Calculated properties

crystal, space group, functional, formation energy from the elements [eV per atom], lab value
CaI2, Fd-3m, r2SCAN+rVV10, -1.8, CaI2 (P-3m1): formation enthalpy -536.8 kJ/mol (298.15 K)
Li3Sc3AlGe2, P-62m, r2SCAN, -0.6, -
tetragonal LiSn, P4/mmm, PBEsol, -0.4, LiSn (ζ): formation enthalpy -70.2 kJ/mol
trigonal Ba2GeI6, P-3, r2SCAN+rVV10, -1.5, -
hexagonal TiVGaC, P-6m2, r2SCAN, -0.7, -
monoclinic LaO(IO3), P2_1/c, r2SCAN+rVV10, -1.9, -
triclinic La(N3)3, P-1, r2SCAN, 0.0, -
cubic NaPtTl, F-43m, r2SCAN, -0.2, -
Heusler LiPd2Ga, Fm-3m, r2SCAN, -0.7, -
orthorhombic BeRh2O4, Pnma, r2SCAN, -1.5, -
rhombohedral Cu2PtBr6, R-3, r2SCAN+D4, -0.4, -
orthorhombic Ba2HfWO7, Ama2, r2SCAN+rVV10, -3.2, -
monoclinic NaLaGeS4, P2_1, r2SCAN, -1.4, -
orthorhombic Zn2I3Cl, P222_1, r2SCAN+rVV10, -0.9, -
tetragonal CaAl4, I4/mmm, r2SCAN, -0.2, -
monoclinic ZnGaSiAs3, Cm, r2SCAN+rVV10, -0.3, -
orthorhombic ScPtGa, Pnma, r2SCAN+rVV10, -1.1, -
rhombohedral KH3F4, R3, r2SCAN, -2.0, "KH3F4 (R-3c): formation enthalpy -1577 kJ/mol (298.15 K, National Bureau of Standards evaluated thermochemical data)"
Mn2FeNi, P4/mmm, r2SCAN, -0.1, -
Ti3In5, Cmmm, r2SCAN, -0.2, -
tetragonal LiMgSn4, P4/mmm, r2SCAN, 0.0, -
hexagonal LuAuGe, P6_3mc, r2SCAN, -0.8, -
CaSnTe2, P4/mmm, r2SCAN+rVV10, -1.1, -
orthorhombic Li2PbMgS4, Pmn2_1, r2SCAN, -1.1, -
ZrTi2S6, C2/m, r2SCAN+D4, -1.6, -
rhombohedral NaInZrBr6, R3, vdW-DF-cx, -1.3, -
tetragonal RbInBr2, P4/nmm, r2SCAN+rVV10, -1.3, -
cubic MgAg2Sn, Fm-3m, r2SCAN, 0.0, -
tetragonal CuAlSn2P4, I-4, r2SCAN, -0.3, -
hexagonal CsNb3O6(SeO3)(TeO3), P6_3, r2SCAN, -2.2, -
tetragonal ThPdAs2, P4/nmm, r2SCAN, -1.1, -
tetragonal KSbTe, P4/nmm, r2SCAN+rVV10, -0.4, -